Calculated properties

YScAl2O6 (space group I4_1/a); r2SCAN; cell volume per atom 11.0 Å³ per atom
NiMn2O6 (space group P42/mnm); r2SCAN+U; cell volume per atom 9.0 Å³ per atom
Ga3C (space group C2); r2SCAN; cell volume per atom 16.8 Å³ per atom
Ba2HfNbTe6 (space group P3); r2SCAN; cell volume per atom 34.7 Å³ per atom
Ta3B (space group Pmmn); r2SCAN; cell volume per atom 14.7 Å³ per atom
Gd2Mg2O5 (space group P-3m1); r2SCAN; cell volume per atom 13.0 Å³ per atom
Ta3SiBi2 (space group C2); r2SCAN+rVV10; cell volume per atom 23.2 Å³ per atom
Bi3O2SeSCl (space group I4mm); r2SCAN; cell volume per atom 21.8 Å³ per atom
Bi2GeTe4 (space group R-3m); r2SCAN+D4; cell volume per atom 32.8 Å³ per atom; vs experimental value: volume = 29.61 Å³/atom (diffraction)
BaHfWO6 (space group P312); r2SCAN; cell volume per atom 15.8 Å³ per atom
cubic CsFeO2; HSE06; cell volume per atom 19.4 Å³ per atom
SrCaZrTe4 (space group P2/m); r2SCAN; cell volume per atom 37.2 Å³ per atom
Ag2Nb2S5 (space group C2/m); r2SCAN+rVV10; cell volume per atom 19.4 Å³ per atom
Sr2RuNbO6 (space group I4122); r2SCAN; cell volume per atom 12.6 Å³ per atom
TaCo (space group Pm-3m); r2SCAN; cell volume per atom 14.5 Å³ per atom
Ti2NbAl2 (space group R-3m); r2SCAN; cell volume per atom 17.1 Å³ per atom
WSiO4 (space group C2/m); r2SCAN; cell volume per atom 9.4 Å³ per atom
Cu2CTe3 (space group P-3m1); r2SCAN+rVV10; cell volume per atom 24.4 Å³ per atom
AgGa4GeSb3 (space group P-43m); r2SCAN+D4; cell volume per atom 25.3 Å³ per atom
Ti2SnO6 (space group P6_3/mcm); r2SCAN+rVV10; cell volume per atom 10.9 Å³ per atom
YIrWO6 (space group P2_1/c), treated as non-magnetic; r2SCAN; cell volume per atom 12.4 Å³ per atom
AuGeNbO5 (space group P-1); r2SCAN; cell volume per atom 14.6 Å³ per atom
CaMo2Al20 (space group Fd-3m); r2SCAN; cell volume per atom 16.6 Å³ per atom
Ta4B3 (space group Pmmm); r2SCAN; cell volume per atom 12.2 Å³ per atom